DFT results

HP3-SiS₂; DFT (LDA); volume 21 Å³/atom; vs experiment: volume = 21.34 Å³/atom (diffraction)
CuPt-ordered InGaSb2 [R3m]; DFT-PBEsol; volume 32 Å³/atom
SrMg₂ Laves phase; PET-MAD-S 1.6 (machine-learned potential); volume 32 Å³/atom; vs experiment: volume = 31.40 Å³/atom (diffraction)
tetragonal In₂AlAs₃ [I4̄m2, no. 119]; DFT-r2SCAN; volume 26 Å³/atom
monoclinic HfVO₄ [Pc, no. 7]; DFT-r2SCAN; volume 11 Å³/atom
trigonal Si₅GeC₆ [P31m, no. 157]; DFT-PBEsol; volume 11 Å³/atom
trigonal Pt₂Al₃ [P3̄m1, no. 164]; PET-OMat-S (machine-learned potential); volume 16 Å³/atom
hexagonal diamond Sn [P6₃/mmc, no. 194]; DFT-PBEsol; volume 35 Å³/atom; vs experiment: Sn (I41/amd): volume = 27.06 Å³/atom (298 K, diffraction)
orthorhombic ZrTiO₄ [P2₁2₁2, no. 18]; rigid-ion Morse (force field); volume 12 Å³/atom
In3GaSe3S [Pm]; PBE+D3(BJ); volume 27 Å³/atom
rhombohedral InSbTe₃ [R3m, no. 160]; DFT (LDA); volume 30 Å³/atom
rhombohedral LiNO₃ [R3̄c, no. 167]; DFT (LDA); volume 9 Å³/atom
monoclinic NaSbTe₂ [C2/m, no. 12]; MACE-MPA-0+D3(BJ) (machine-learned potential); volume 30 Å³/atom
tetragonal SrFe₂As₂ [I4/mmm, no. 139]; DFT-PBEsol; volume 17 Å³/atom; vs experiment: volume = 19.04 Å³/atom (diffraction)
GaN; DFT-PBEsol; volume 11 Å³/atom; vs experiment: volume = 11.52 Å³/atom (diffraction)
monoclinic Ti₂SiGe [C2/m, no. 12]; MACE-MPA-0 (machine-learned potential); volume 15 Å³/atom